Within r2SCAN, Sr3AgAl3 (C2/m, monoclinic) is found to have a cell volume per atom of 29.7 Å3/atom. Within r²SCAN+rVV10, RbPrHgTe3 (Cmcm, orthorhombic) is found to have a cell volume per atom of 36.4 Å3/atom. Ca3Fe2Ge3O12 garnet was studied in r²SCAN+U, where its cell volume per atom equals 11.7 Å3/atom. Measurements on Ca3Fe2Ge3O12 (Ia-3d) find a volume of 11.69 Å³/atom (300 K, diffraction). C14H14BrFO (P1) was studied in r²SCAN+rVV10, where its cell volume per atom equals 9.4 Å3/atom. CaAgIn6 (Cmmm, orthorhombic) was studied in r2SCAN, where its cell volume per atom equals 25.2 Å3/atom. Within r2SCAN, V6SnAs (Pm-3, cubic) is found to have a cell volume per atom of 14.0 Å3/atom. Within r²SCAN+rVV10, TlHg2InBr4 (P1) is found to have a cell volume per atom of 33.4 Å3/atom. Ba2CoCl6 (P2_1/c, monoclinic) was studied in r²SCAN+U+rVV10, where its cell volume per atom equals 25.9 Å3/atom. In the lab, Ba2CoCl6 (P21/c) shows a volume of 26.37 Å³/atom (diffraction).